Formula & Space group & System & Functional & Computed band gap [eV] & measured \\
\hline
calcite-type InBO3 & R-3c & - & DFT (LDA) & 3.03 & band gap = 5.3 eV (calcite type, powder) \\
ZrSi3O8 & P-4m2 & +3% biaxial strain in the (001) plane & HSE06@PBE & 6.46 & - \\
Sc2O3 & P-3m1 & - & DFT-PBEsol & 3.41 & Sc2O3 (Ia-3): band gap = 5.9 eV (single crystal) \\
ordered Cd0.75Zn0.25Se & Pm & +0.8% [100] uniaxial strain & DFT-PBEsol & 0.56 & - \\
CuAu-ordered GaInSb2 & P-4m2 & at 1.5 GPa & r2SCAN0 & 1.40 & Ga0.5In0.5Sb (alloy, F-43m) at ambient pressure: band gap = 0.43 eV \\
Sb & Pm-3m & - & PW91 & 0.00 & Sb (amorphous): band gap = 0.1 eV \\
InGa2P3 & P3m1 & at 1.5 GPa & PBEsol+D3(BJ) & 1.09 & - \\
Sr2NF & R-3m & - & HSE06@PBE & 2.46 & - \\
AlInB2Sb4 & P-4m2 & - & revPBE & 0.00 & - \\
NaCl & - & +1% [001] uniaxial strain & GW (G0W0@PBEsol) & 7.96 & unstrained NaCl (Fm-3m): optical gap = 7.9 eV (lowest absorption peak) \\
HfTa & Cmmm & using the HfZr cell parameters & PBE+rVV10L & 0.00 & - \\
BiSbO3 & R-3 & - & HSE06@PBE & 3.27 & - \\
LiAgTa2O6 & R3 & - & HSE06@PBE & 4.29 & - \\
WMoSe2Te2 & P-6m2 & +2.25% uniaxial strain along [1-100] & HSE06@PBE & 1.05 & - \\
Ru2Al9 & P21/c & under 6 GPa & DFT-PBE & 0.00 & - \\
BN & P63/mmc & (0001) biaxial strain, ε = -1% & HSE06@PBE & 4.97 & unstrained BN (hexagonal (α-BN), P63/mmc): band gap = 6.0 eV (approximate) \\